tetragonal Cl₂Sr (#113) was studied in DFT-HSE06, where its theoretical smallest valence-to-conduction band separation at the same k-point equals 6.63 eV. In experiments on Cl2Sr (Fm-3m), the band gap is 7.5 eV (Cl K and L2).

tetragonal AlCs₄LiO₄ (#82) was studied in DFT-PBE, where its formation enthalpy equals -1.70 eV per atom.

Within DFT-r2SCAN, triclinic AcBaNa₃O₄ (#1) is found to have a V/N of 17.9 Å³ per atom.

Within GLLB-SC, trigonal BaH₂O₂ (#164) is found to have a theoretical GLLB-SC band gap of 7.56 eV.

trigonal Hf₂N₂O (#156) was studied in DFT-HSE06, where its theoretical energy gap equals 3.69 eV.

Within DFT-PBE, Hg2In3As3Se2 (C2221) (no spin) is found to have a V/N of 30.1 Å³ per atom.

Within r²SCAN+rVV10, the (331) facet of cubic BaPtRa (#216) is found to have a surface energy σ of 0.50 J/m2.

GeO (Pca21) was studied in r²SCAN+D4, where its theoretical density equals 4.62 g/cc and its energy above the lowest-energy combination of other phases equals 156 meV atom⁻¹.

Si: silicon with 2 Sb added and 1 Si removed, in charge state +1, structure 4a9604 was studied in our DFT code (PBEsol), where its E − E_start equals -0.28 eV.

Within DFT-r2SCAN, rhombohedral AsS₄Tl₃ (#160) is found to have a V/N of 27.2 Å³ per atom. Experiment gives AsS4Tl3 (Pnma) a volume of 27.39 Å³/atom (diffraction).

Within DFT-r2SCAN, ZrRuP (Pnma) is found to have a formation enthalpy of -1.22 eV per atom.

MoSe₂ with a MoS₂ content of 40% and niobium doping of 10^20.6 cm⁻³, for a growth temperature of 1100 °C and an anion share of 0.65 was studied in VASP (PBEsol with hybrid band edges) (remark: an upper limit), where its log10 of the number of compensating elementary charges per cm³ equals 12.

Within DFT-PBE, the (100) surface of SmRh (Pm-3m) is found to have a workfunction of 3.75 eV.

Within DFT-r2SCAN, YFeCoGe2 (I-4m2) is found to have a theoretical energy gap of 0.00 eV.

cubic BeCo₂O₄ (#227) was studied in DFT-r2SCAN, where its shear modulus μ equals 145 GPa and its Young's modulus equals 364 GPa.

a crystal of ZnTe grown at anion share 0.47 and a temperature of 530 °C, with arsenic doping of 10^17.45 per cm³ was studied in HSE (33% exact exchange) defect energies in mass action (remark: an upper limit), where its log10 of the number of compensating elementary charges per cm³ equals 12.

Within our DFT code (PBEsol), SiO2: α-quartz with 1 O and 1 H added, in charge state +1, structure d23bab is found to have an E − E_start of 0.88 eV.

monoclinic LaMgO₅V (#14) was studied in DFT-r2SCAN, where its theoretical density equals 4.31 g/cc and its crystal binding energy relative to isolated atoms equals 6.18 eV per atom.

10^18.9 cm⁻³ Al-doped 4H-SiC from growth at 2200 °C and anion share 0.8 was studied in VASP (PBEsol with hybrid band edges) (remark: in holes, at the solubility limit), where its log₁₀ of the upper limit on doping in cm⁻³ equals 17.88.

Within r²SCAN+rVV10, trigonal Hf₂Mg (#164) is found to have a magnetic moment per atom of 0.00 μ_B/atom.

Within r²SCAN+rVV10, orthorhombic AsCaCs (#62) is found to have a formation enthalpy of -1.00 eV per atom.

orthorhombic HLa₂LiO₃ (#71) was studied in DFT-r2SCAN, where its formation enthalpy equals -2.79 eV per atom.

Within DFT-HSE06, YCuOSe (R-3m) is found to have a theoretical energy gap of 2.13 eV. Measurements on YCuOSe (tetragonal, P4/nmm) find an optical gap of 2.58 eV (powder, direct, diffuse reflection).

BeGaAlTe4 (I-4) was studied in r²SCAN+rVV10, where its V/N equals 28.5 Å³ per atom.